Simulation summary

crystal; symmetry; functional; remark; result; measured
Rb3BiNp2Se6; C2/m, monoclinic; hybrid DFT (HSE06); -; theoretical minimum vertical gap between the valence and conduction bands 2.41 eV; -
C4H10BaN8O6; P-1, triclinic; hybrid DFT (HSE06); -; "theoretical minimum vertical gap between the valence and conduction bands 3.14 eV; theoretical band-gap energy (incl. SOC) 3.14 eV"; -
KLiI2; Cmcm, orthorhombic; hybrid DFT (HSE06); -; "theoretical minimum vertical gap between the valence and conduction bands 4.89 eV; theoretical band-gap energy (incl. SOC) 4.63 eV; theoretical minimum direct band gap with spin-orbit coupling 4.63 eV"; -
C6H24Br2N4O2; P2_1/c, monoclinic; hybrid DFT (HSE06); -; "theoretical minimum vertical gap between the valence and conduction bands 6.17 eV; theoretical band-gap energy (incl. SOC) 6.01 eV"; -
Fe4GeO8; C2/m, monoclinic; hybrid DFT (HSE06); -; theoretical minimum vertical gap between the valence and conduction bands 3.59 eV; -
CdCrO3; P-1, triclinic; hybrid DFT (HSE06); -; theoretical minimum vertical gap between the valence and conduction bands 2.09 eV; -
C2H4O2; Pna2_1, orthorhombic; hybrid DFT (HSE06); -; "theoretical minimum vertical gap between the valence and conduction bands 7.08 eV; theoretical band-gap energy (incl. SOC) 7.08 eV"; -
Rb2Tl3OsO6; C2/m, monoclinic; hybrid DFT (HSE06); -; theoretical minimum vertical gap between the valence and conduction bands 0.34 eV; -
CdHfCl6; P-31c, trigonal; hybrid DFT (HSE06); -; "theoretical minimum vertical gap between the valence and conduction bands 5.07 eV; theoretical band-gap energy (incl. SOC) 5.04 eV; theoretical minimum direct band gap with spin-orbit coupling 5.04 eV"; -
CsSnSeS2; P-1, triclinic; hybrid DFT (HSE06); -; "theoretical minimum vertical gap between the valence and conduction bands 2.65 eV; theoretical band-gap energy (incl. SOC) 2.41 eV; theoretical minimum direct band gap with spin-orbit coupling 2.63 eV"; -
Zn2Ti3O8; C2/m; hybrid DFT (HSE06); -; "theoretical minimum vertical gap between the valence and conduction bands 4.07 eV; theoretical band-gap energy (incl. SOC) 3.93 eV"; -
monoclinic AlNbO4; C2/m; GW (G₀W₀@r2SCAN); -; "theoretical minimum vertical gap between the valence and conduction bands 6.15 eV; Z(VBM) 0.77; Z factor at the conduction band edge 0.80; theoretical band-gap energy (incl. SOC) 5.93 eV; theoretical minimum direct band gap with spin-orbit coupling 6.15 eV"; -
RbAgPuBr6; P-31c, trigonal; hybrid DFT (HSE06); -; theoretical minimum vertical gap between the valence and conduction bands 1.46 eV; -
LiMg2ReN4; Pmn2_1, orthorhombic; hybrid DFT (HSE06); -; "theoretical minimum vertical gap between the valence and conduction bands 4.02 eV; theoretical band-gap energy (incl. SOC) 3.94 eV; theoretical minimum direct band gap with spin-orbit coupling 3.96 eV"; -
MgCo4O8; C2, monoclinic; hybrid DFT (HSE06); -; theoretical minimum vertical gap between the valence and conduction bands 2.61 eV; -
Ba2BiPaS6; C2/m, monoclinic; hybrid DFT (HSE06); -; "theoretical minimum vertical gap between the valence and conduction bands 2.72 eV; theoretical band-gap energy (incl. SOC) 2.22 eV; theoretical minimum direct band gap with spin-orbit coupling 2.30 eV"; -
CaReO3; Imm2; hybrid DFT (HSE06); -; "theoretical minimum vertical gap between the valence and conduction bands 2.32 eV; theoretical band-gap energy (incl. SOC) 2.26 eV; theoretical minimum direct band gap with spin-orbit coupling 2.26 eV"; -
K2Zr7Cl18; P-1; hybrid DFT (HSE06); -; theoretical minimum vertical gap between the valence and conduction bands 1.12 eV; -
Cs2NpTe3; Cmcm; hybrid DFT (HSE06); -; theoretical minimum vertical gap between the valence and conduction bands 0.51 eV; -
PuBrF2; Cmcm; hybrid DFT (HSE06); -; theoretical minimum vertical gap between the valence and conduction bands 3.46 eV; -
NdCrTeO6; P-31c, trigonal; hybrid DFT (HSE06); 4f levels left out; "theoretical minimum vertical gap between the valence and conduction bands 4.59 eV; theoretical band-gap energy (incl. SOC) 4.46 eV"; -
SrPdO3; R-3c, rhombohedral; DFT (r2SCAN); -; theoretical minimum vertical gap between the valence and conduction bands 0.24 eV; -
defect chalcopyrite CdGa2Se4; I-4; hybrid DFT (HSE06); -; "theoretical minimum vertical gap between the valence and conduction bands 2.44 eV; theoretical band-gap energy (incl. SOC) 2.29 eV; theoretical minimum direct band gap with spin-orbit coupling 2.29 eV"; smallest direct gap 2.41 eV (direct, optical absorption), band gap 2.43 eV (single crystal, photoelectric measurements)
Rb2CuVBr6; P-3m1, trigonal; hybrid DFT (HSE06); -; theoretical minimum vertical gap between the valence and conduction bands 1.51 eV; -
Rb2CeCu2Se4; C2/m, monoclinic; r2SCAN+rVV10; -; theoretical minimum vertical gap between the valence and conduction bands 0.32 eV; -
Hg3TeS2; Cc, monoclinic; hybrid DFT (HSE06); -; "theoretical minimum vertical gap between the valence and conduction bands 0.12 eV; theoretical band-gap energy (incl. SOC) 0.00 eV"; -
C2H14N6O6P2Zn; Fdd2, orthorhombic; hybrid DFT (HSE06); -; "theoretical minimum vertical gap between the valence and conduction bands 6.70 eV; theoretical band-gap energy (incl. SOC) 6.70 eV"; -
BaCeCrN4; P21/m; hybrid DFT (HSE06); -; "theoretical minimum vertical gap between the valence and conduction bands 2.37 eV; theoretical band-gap energy (incl. SOC) 2.26 eV"; -
Cs2SrFeBr6; C2/m, monoclinic; hybrid DFT (HSE06); -; theoretical minimum vertical gap between the valence and conduction bands 3.85 eV; -
δ-LiAlO2; -; hybrid DFT (HSE06); -; "theoretical minimum vertical gap between the valence and conduction bands 8.32 eV; theoretical band-gap energy (incl. SOC) 8.10 eV"; -
CsCr5S8; C2/m; hybrid DFT (HSE06); -; theoretical minimum vertical gap between the valence and conduction bands 2.07 eV; -
AsP; C2/m, monoclinic; hybrid DFT (HSE06); -; "theoretical minimum vertical gap between the valence and conduction bands 0.58 eV; theoretical band-gap energy (incl. SOC) 0.25 eV; theoretical minimum direct band gap with spin-orbit coupling 0.57 eV"; "AsP (alloy, Cmce): band gap 0.23 eV (FTIR absorption); P0.5As0.5 (alloy, Cmce): band gap 0.26 eV (absorption edge from polarised infrared reflection)"